Simulation summary

With r2SCAN, we obtain for CaIrZnGa (Cmc21) an average volume per atom of 19 Å3/atom.

With r2SCAN+rVV10, we obtain for monoclinic Ba6PI3Br2 (C2/m, #12) an average volume per atom of 38 Å3/atom.

Calculations on monoclinic lanthanum nitride (La6N5) (C2/m, #12) with r2SCAN yield an average volume per atom of 20 Å3/atom.

With r2SCAN+rVV10, we obtain for monoclinic barium dysprosium protactinium sulfide (Ba2DyPaS6) (P21/c, #14) an average volume per atom of 27 Å3/atom.

Calculations on cubic intermetallic Zr2FeRh (Fm-3m, #225) with r2SCAN yield an average volume per atom of 17 Å3/atom.

Calculations on tetragonal scandium zirconium phosphide (ScZrP2) (P4/mmm, #123) with r2SCAN yield an average volume per atom of 19 Å3/atom.

Calculations on Ca2ZrVO6 (C2/m) with r2SCAN+U yield an average volume per atom of 12 Å3/atom.

Calculations on trigonal yttrium bismuth sulfide (Y4Bi2S9) (P-3c1, #165) with r2SCAN+rVV10 yield an average volume per atom of 26 Å3/atom.

Calculations on orthorhombic intermetallic Ca6Pd2Sn (Immm, #71) with r2SCAN yield an average volume per atom of 29 Å3/atom.

With r2SCAN+rVV10, we obtain for triclinic C7H5N3O6 (P-1, #2) an average volume per atom of 10 Å3/atom. Experimentally, it has a volume of 10.99 Å³/atom (293 K, diffraction).

With r2SCAN, we obtain for tetragonal USbN (P4/nmm, #129) an average volume per atom of 20 Å3/atom.

With r2SCAN+rVV10, we obtain for monoclinic C10H17Br2N3 (P21, #4) an average volume per atom of 10 Å3/atom.

Calculations on tetragonal Ba3Er2O5F2 (I4/mmm, #139) with r2SCAN yield an average volume per atom of 18 Å3/atom.

Calculations on orthorhombic ZnNiO(AsO4) (Pnma, #62) with r2SCAN+U yield an average volume per atom of 12 Å3/atom.

With r2SCAN, we obtain for orthorhombic rubidium sodium lithium fluoride (RbNa2LiF4) (Cmcm, #63) an average volume per atom of 14 Å3/atom.

Calculations on monoclinic zinc hafnium chloride (Zn2HfCl8) (C2/m, #12) with r2SCAN+rVV10 yield an average volume per atom of 26 Å3/atom.

With r2SCAN, we obtain for hexagonal intermetallic YPt2Al3 (P6/mmm, #191) an average volume per atom of 18 Å3/atom.

Calculations on Sc4FeGa (P-1) with r2SCAN yield an average volume per atom of 21 Å3/atom.

Calculations on Tl4ScCl7 (C2/m) with r2SCAN+rVV10 yield an average volume per atom of 29 Å3/atom.

Calculations on tetragonal HfTaSi2As2 (P4mm, #99) with r2SCAN yield an average volume per atom of 17 Å3/atom.

Calculations on monoclinic intermetallic FeRuAl2 (P2/m, #10) with r2SCAN yield an average volume per atom of 13 Å3/atom.

With r2SCAN, we obtain for tetragonal intermetallic Ti4NbBi4 (I4/m, #87) an average volume per atom of 23 Å3/atom.

With r2SCAN+U, we obtain for tetragonal manganese tantalum molybdenum oxide (MnTaMoO6) (P42nm, #102) an average volume per atom of 12 Å3/atom.

Calculations on cubic intermetallic Ba2Sr6Au (Fm-3m, #225) with r2SCAN yield an average volume per atom of 54 Å3/atom.